DFT-PBEsol predicts that LiNO3 (space group R-3c) (+1.5% uniaxial strain along [11-20]) (remark: without LO-TO splitting) has a top zone-centre optical mode of 1409 1/cm. Experimentally, unstrained LiNO3 (R-3c) has a highest zone-centre phonon of 1385 cm⁻¹ (single crystal, polarized Raman spectroscopy).

DFT-PBEsol predicts that rhombohedral RuFe3C4 (space group R3) has a lattice parameter along the a axis of 5.883 Å, a cell length c of 7.039 Å, a density ρ of 7.477 g/cm^3, an average distance from each atom to its closest neighbor of 1.891 Å, a shortest C–neighbor distance in the first coordination shell of 1.878 Å and a longest center-to-vertex distance in the C coordination polyhedron of 2.019 Å.

DFT-r2SCAN gives hexagonal Sc2GaAlO6 (space group P-6m2) (-2.25% uniaxial strain along [1-100]) a lattice parameter along the a axis of 3.207 Å, a cell length c of 11.71 Å, a density ρ of 4.432 g/cm^3, an average distance from each atom to its closest neighbor of 1.931 Å, a shortest O–neighbor distance in the first coordination shell of 1.857 Å and a longest center-to-vertex distance in the O coordination polyhedron of 2.134 Å.

B3LYP predicts that monoclinic LaCuS2 (space group P21/c) (at 4 GPa) has a theoretical minimum vertical band gap of 2.636 eV.

PBE0@PBE gives trigonal YLiOSe (space group P3m1) a theoretical minimum vertical band gap of 3.447 eV.

HSEsol gives tetragonal LaSi2NbO8 (space group I-4m2) (on the lattice of YSi2NbO8) a theoretical minimum vertical band gap of 3.977 eV.

DFT-PBE predicts that NiSb2 (space group Pnnm) (-0.5% biaxial strain in the (010) plane) has a lattice parameter along the a axis of 5.195 Å, a b-axis lattice constant of 6.387 Å, a cell length c of 3.876 Å, a density ρ of 7.804 g/cm^3, an average distance from each atom to its closest neighbor of 2.555 Å and a shortest Ni–neighbor distance in the first coordination shell of 2.555 Å. When NiSb2 (Pnnm) is measured, a = 5.17, b = 6.31, c = 3.83 Å (on the paper's own axes). When unstrained NiSb2 (marcasite, Pnnm) is measured, the density is 8.01 g/cm³ (from X-ray cell).

DFT-PBEsol gives trigonal MgZn2O3 (space group P-3m1) (+4.5% biaxial strain in the (0001) plane) a theoretical band gap of 1.51 eV. In the lab, MgZn2O3 (alloy, P63mc) shows a band gap of 3.99 eV (film, optical transmission).

DFT-PBEsol gives cubic K2TeCl6 a theoretical minimum vertical band gap of 2.646 eV.

DFT-PBEsol predicts that orthorhombic PdPb4 (space group Ccce) (-0.5% uniaxial strain along [010]) (remark: doubtful) has a DOS within ~0.2 eV of E_F of 0.505 states/eV per atom and an energy relative to the unstrained structure of 0.156 meV per atom.

MACE-MPA-0 (machine-learned potential) predicts that monoclinic LaYNb2O8 (space group C2) (-1% uniaxial strain along [010]) has an energy relative to the unstrained structure of 0.579 meV per atom and an axial stress under uniaxial loading (tensile positive) of -1.384 GPa.

DFT-PBE predicts that hexagonal Ru2Pt (space group P-62m) has an atomic volume of 14.3 Å^3/atom.

DFT-PBE gives Pd7Al2Ga2 (space group P-6m2) a density ρ of 8.931 g/cm^3, an average distance from each atom to its closest neighbor of 2.571 Å, a lattice parameter along the a axis of 4.283 Å, a cell length c of 10.98 Å and a Pd-site bond distance averaged over the first neighbor shell of 2.777 Å.

DFT-PBE gives monoclinic PtNi3Ti2Si2 (space group Pm) (-1.2% uniaxial strain along [001]) a lattice parameter along the a axis of 4.790 Å, a b-axis lattice constant of 4.060 Å, a cell length c of 5.440 Å, a density ρ of 8.248 g/cm^3, an average distance from each atom to its closest neighbor of 2.446 Å and a shortest Pt–neighbor distance in the first coordination shell of 2.450 Å.

MS2 gives tetragonal BaPbZr2O6 (space group P4mm) (remark: doubtful) a hole eff. mass (directional harmonic avg.) of 1.799 m_e.

SevenNet-l3i5 (machine-learned potential) gives HgMg3S3Te (space group Cm) an incompressibility of 46 GPa.

PET-OMat-S+D3(BJ) (machine-learned potential) gives rhombohedral KLaO2 (space group R-3m) (+3.6% biaxial strain in the (10-10) plane) an energy relative to the unstrained structure of 18.36 meV per atom and a mean in-plane stress (negative in compression) of 4.203 GPa.

DFT-PBEsol gives MgCdTe2 (space group P-4m2) (remark: without LO-TO splitting) a top zone-centre optical mode of 255 1/cm.

MACE-MPA-0 (machine-learned potential) predicts that trigonal ScCu2InO4 (space group P-3m1) (-1.5% biaxial strain in the (0001) plane) has an atomic volume of 13.4 Å^3/atom.

PET-OMat-S (machine-learned potential) gives hexagonal Ag2GaAlO4 (space group P-6m2) (-1.6% biaxial strain in the (10-10) plane) an atomic volume of 11.7 Å^3/atom.

DFT-PBEsol predicts that a 2D sheet of PbSeO3 (-0.75% biaxial strain in its plane) has an ionisation energy of 5.98 eV.

DFT (LDA) predicts that orthorhombic CdMnZnTe3 (space group Imm2) has a largest on-site spin moment of 4.534 μB.

DFT (LDA) gives a 2D sheet of Bi3SbSe6 (remark: doubtful) a hole eff. mass (directional harmonic avg.) of 0.726 m_e.

PBE+U predicts that rhombohedral Ca3RuFeO6 (space group R-3c) has an atomic volume of 12.3 Å^3/atom.

MACE-MPA-0 (machine-learned potential) predicts that hexagonal WMo3Ni4 (space group P-6m2) has an atomic volume of 13.3 Å^3/atom.

DFT (LDA) predicts that a 2D sheet of NbSe2 has an average distance from each atom to its closest neighbor of 2.568 Å, a separation of the outermost nuclei along the surface normal of 3.324 Å, a lattice parameter along the a axis of 3.390 Å and a ⟨d_NN⟩ (Nb site, 8-fold coordination) of 2.773 Å.

DFT-PBE gives La3Sn (space group Pm-3m) a second-order elastic constant C44 of 29.83 GPa, a direction-averaged ω_p of 4.042 eV, a direction-averaged ρλ of 11.73 10⁻¹⁶ Ω m², a Poisson's ratio (Voigt–Reuss–Hill average) of 0.268, a v_L (polycrystal) of 3.294 km s⁻¹ and an isotropic aggregate V_S of 1.854 km s⁻¹.

MACE-MPA-0+D3(BJ) (machine-learned potential) predicts that monoclinic SiCl3 (space group C2/m) has an atomic volume of 32.0 Å^3/atom.

DFT (LDA) predicts that rhombohedral SnSiSb2 (space group R3m) has an atomic volume of 33.4 Å^3/atom.

WC gives cubic NiCu2Al (space group F-43m) (at 1.5 GPa) a DOS within ~0.2 eV of E_F of 0.396 states/eV per atom and a mean carrier speed at the Fermi energy of 8.159 10⁵ m/s.

DFT-PBEsol gives hexagonal La2Sc2Si3 (space group P-6m2) a lattice parameter along the a axis of 4.480 Å, a cell length c of 11.31 Å, a density ρ of 3.817 g/cm^3 and an average distance from each atom to its closest neighbor of 2.677 Å.

HSE06+D3(BJ) gives cubic Li2AuAs (space group Fm-3m) a theoretical band gap of 0.00 eV.